Simulation summary

With AM05, we obtain for CoNiCu (C2) (-1.5% biaxial strain in the (010) plane) a volume of 10.4 Å³/atom.

Experiment gives TiO2 (P42/mnm) a volume of 10.39 Å³/atom (diffraction). Calculations on titanium(IV) oxide-II with rigid-ion Morse (force field) yield a volume of 10.4 Å³/atom.

With PET-OMat-S (machine-learned potential), we obtain for Ba2ZrTiO6 (P4/mmm) (+2% uniaxial strain along [001]) a volume of 14.3 Å³/atom.

Experimentally, LaS (Fm-3m) has a volume of 24.24 Å³/atom (diffraction). With DFT-PBEsol, we obtain for rock-salt lanthanum monosulphide a volume of 24.5 Å³/atom.